SiO<sub>2</sub> (P6<sub>4</sub>22, hexagonal), -1.2% uniaxial strain along [1-100] by non-SCC DFTB (tight binding) → cell volume per atom 13.0 Å^3/atom; vs experiment: unstrained SiO2 (P6222): volume = 13.23 Å³/atom (diffraction)
ordered W<sub>0.5</sub>Mo<sub>0.5</sub>S<sub>0.75</sub>Te<sub>1.25</sub> (Pm, monoclinic) by r2SCAN+D3(BJ) → cell volume per atom 23.0 Å^3/atom
ScFeGe (P-62m), +0.5% biaxial strain in the (10-10) plane by PET-OMat-S (machine-learned potential) → cell volume per atom 16.1 Å^3/atom
PtPb<sub>4</sub> (P4/nbm, tetragonal), at 3 GPa by PBEsol → cell volume per atom 25.4 Å^3/atom; vs experiment: PtPb4 (P4/nbm) at ambient pressure: volume = 26.55 Å³/atom (diffraction)
TaMoS<sub>2</sub>Se<sub>2</sub> (P3m1, trigonal), -1.5% biaxial strain in the (0001) plane by PBE+D3(BJ) → cell volume per atom 18.8 Å^3/atom
Al<sub>2</sub>B<sub>3</sub>N<sub>4</sub>Sb (Cm, monoclinic) by PBEsol → cell volume per atom 10.2 Å^3/atom
Ta<sub>2</sub>VN<sub>3</sub> (P-6, hexagonal) by revPBE → cell volume per atom 11.0 Å^3/atom
TaNb2AsP2 (Cm) by PET-OMat-S (machine-learned potential) → cell volume per atom 16.6 Å^3/atom